DFT results

NiMgN(110) surface (P4/mmm), 11.0 Å slab; GGA-PBEsol; mean nearest-neighbor separation: 1.905 Å; height difference between the highest and lowest nuclei in the film: 8.980 Å; minimum distance between any two atoms: 1.770 Å
Pt3MnY2Si4 (P-4m2), Mg-for-Mn substitution, 1 out of 4; PET-OMat-S (machine-learned potential); substitutional energy: 0.00 eV
Mo6CaS8 (R-3), Cl-for-S substitution (next to 1 Ca and 3 Mo), 1 out of 16; GGA-PBEsol; density of states within about 0.4 eV of the Fermi energy: 0.475 states/eV per atom
CuO (I4/m), Ag-for-Cu substitution, 1 out of 16; HSE; density of states within about 0.4 eV of the Fermi energy: 0.325 states/eV per atom
AlGaNiO4 (Imma); r²SCAN (remark: not the ground state); highest spin magnetic moment among all atomic sites: 1.660 Bohr magnetons
AgYSSe (R-3m); r²SCAN+D3(BJ); cell volume per atom: 22.9 Å³ per atom
Sn3MgO4 (C2/m); MACE-MPA-0+D3(BJ) (machine-learned potential); Hill shear modulus: 14.78 GPa; modulus of elasticity (Hill average): 39.52 GPa; Hill-averaged Poisson ratio: 0.337
MnCuSrGe2(100) surface (I-4m2), 6.3 Å slab; r²SCAN; total magnetic moment per atom: 0.73 μB/atom
AuBa3(11-20) surface (R-3m), 13.8 Å slab; HSE (remark: doubtful: it includes the strain energy of another functional's geometry); surface energy γ: 0.37 J/m^2
FeMoV6 (Pm-3), neutral vanadium antisite on the Mo site, 32-atom host supercell, chemical potentials taken from the elemental phases; GGA-PBEsol; E_form: -0.13 eV
Sn2Co4ScGe4(001) surface (I-42m), 4.1 Å slab; r²SCAN; mean nearest-neighbor separation: 2.452 Å; height difference between the highest and lowest nuclei in the film: 3.624 Å; minimum distance between any two atoms: 2.372 Å
Au6BaSi8 (R-3), neutral interstitial Si, 30-atom host supercell, chemical potentials taken from the elemental phases; r²SCAN; E_form: 1.72 eV
Ir2LaSrGe4(010) surface (Amm2), 6.6 Å slab; r²SCAN; electron work function: 3.77 eV
BiInRb2I6 (R3); GGA-PBEsol; calculated band gap: 0.72 eV
LiSnS2 (R-3m), (10-10) surface, 8.7 Å film; optPBE-vdW (remark: doubtful: it includes the strain energy of another functional's geometry); surface energy γ: 0.44 J/m^2
CdHg2ZnTe4 (P-42m), Sb substituting for Zn, 1 in 4; r²SCAN (remark: doubtful); M_tot per cell: 0.250 Bohr magnetons; highest spin magnetic moment among all atomic sites: 0.075 Bohr magnetons
zinc-blende ZnSe (F-43m), P-for-Zn substitution, 1 out of 16; r²SCAN; lattice parameter a: 5.696 Å; average nearest-neighbor distance at the 4-coordinate dopant site: 2.616 Å; change in cell volume per atom: 1.619 %
TaFePb2O6 (Amm2); PBEsol+DMFT (remark: not the ground state); largest paramagnetic-state d-shell local moment at long times: 4.676 Bohr magnetons; largest unscreened (instantaneous) d-shell local moment: 4.706 Bohr magnetons
Ir4BaGe6(001) surface (I-42m), 9.0 Å slab; HSE; density of states within about 0.2 eV of the Fermi energy: 0.298 states/eV per atom
Sn2Ge3C (Cm), neutral C-site vacancy, 30 atoms/cell; r²SCAN+rVV10; density of states within about 0.4 eV of the Fermi energy: 0.235 states/eV per atom
La4GeAs2 (I-42d), P-for-As substitution, 1 out of 8; r²SCAN; density of states within about 0.4 eV of the Fermi energy: 0.798 states/eV per atom
C40 TaSi2 (P6422); r²SCAN+SOC; density of states within about 0.2 eV of the Fermi energy: 0.307 states/eV per atom
Ga3In4P3As4 (Cm), neutral Ga antisite on the As site (site 1 of 4), 42-atom host supercell, chemical potentials taken from the elemental phases; r²SCAN+rVV10 (remark: doubtful: it includes the strain energy of another functional's geometry); E_form: 2.14 eV
AgAu2RhMg4 (R-3m), Ca-for-Mg substitution (next to 3 Ag, 4 Au, 6 Mg and 1 Rh), 1 out of 16; HSE; density of states within about 0.4 eV of the Fermi energy: 0.289 states/eV per atom
SnCaS2(001) surface (P4/nmm), 11.4 Å slab; r²SCAN; ionization energy: 4.33 eV
Al4Ga2InN7 (R3m), S-for-N substitution (site 5 of 7), 1 out of 21; r²SCAN+D3(BJ)-ATM; substitutional energy: 2.51 eV
tetragonal Zn3P2, Ir-for-Zn substitution (site 1 of 3), 1 out of 24; r²SCAN; substitutional energy: 1.33 eV
Ag2Ti (P6/mmm); OFR2; density of states within about 0.2 eV of the Fermi energy: 0.831 states/eV per atom; average electron speed at the Fermi level: 3.867 10⁵ m/s
CdI2 (R-3m), 2D sheet, 1-layer; HSE06+D3; calculated minimum vertical band gap: 3.689 eV [expt.: CdI2 (P63mc): smallest direct gap = 3.8 eV (at an unstated temperature, by optical reflectivity, on a single crystal)]
BiLaO3(010) surface (P21/c), 9.5 Å slab; r²SCAN; surface energy γ: 0.32 J/m^2
Fr2AsOF5(100) surface (I4mm), 6.4 Å slab; LDA (remark: doubtful: it includes the strain energy of another functional's geometry); surface energy γ: 0.16 J/m^2
GdSi(010) surface (Pnma), 5.8 Å slab; HSE; total magnetic moment per atom: 3.72 μB/atom